DFT results

formula, space group, case, theory, remark, result, experiment
MgCd₂S₂Se, P3m1, -, vdW-DF-cx, -, lowest zone-centre optic mode frequency (negative when imaginary) 38.50 cm^-1, -
In₃PSb₂, I-4m2, -, GGA-PBE, without LO-TO splitting, highest optical phonon frequency at Γ 260 cm^-1, -
NaBiO₂, C2/c, -0.75% uniaxial strain along [001], MACE-MPA-0 (machine-learned potential), -, atomic volume 16 Å³/atom, unstrained NaBiO2 (C2/c): volume = 15.60 Å³/atom (diffraction)
wurtzite SiGe, P63mc, -4.5% uniaxial strain along [11-20], Tersoff (force field), -, atomic volume 21 Å³/atom, -
CdMnSeTe, Cm, "-1.5% biaxial strain in the (001) plane, other dimensions held", GGA-PBEsol, -, "maximum atom-resolved spin moment 4.289 Bohr magnetons; strain energy 4.560 meV/atom; average in-plane normal stress (+ tensile, − compressive) -1.678 GPa", -
LiNbO₃ (lithium metaniobate), Pna2₁, +1.2% biaxial strain in the (001) plane, MACE-MPA-0+D3(BJ) (machine-learned potential), -, "strain energy 1.936 meV/atom; average in-plane normal stress (+ tensile, − compressive) 2.401 GPa", -
CdO, Fm-3m, -, DFT-LDA, -, electronic DOS in a window of about ±0.2 eV centered on the Fermi energy 0.190 states/eV per atom; average Fermi velocity 2.497 10⁵ m/s, -
PrBi₂O₄Cl, P4/mmm, -, PBE+U, -, maximum atom-resolved spin moment 1.906 Bohr magnetons, -
Rb₄Pd₃Ni₃S₈, C2, -, r²SCAN, -, atomic volume 24 Å³/atom, -
InGaNAs, R3m, -1% biaxial strain in the (0001) plane, GGA-PBE, -, "electronic DOS in a window of about ±0.2 eV centered on the Fermi energy 0.114 states/eV per atom; strain energy 2.250 meV/atom; average in-plane normal stress (+ tensile, − compressive) -1.775 GPa", -
Ni3Sn-type MoRh₃, -, -, r²SCAN, -, electronic DOS in a window of about ±0.2 eV centered on the Fermi energy 0.814 states/eV per atom, -
Sr₂ZrRuO₆, P4/mmm, -, GGA-PBEsol, not the ground state, lattice parameter along the a axis 4.012 Å; cell length c 8.069 Å; mass density 5.927 g/cc; avg. NN distance rNN 2.151 Å, -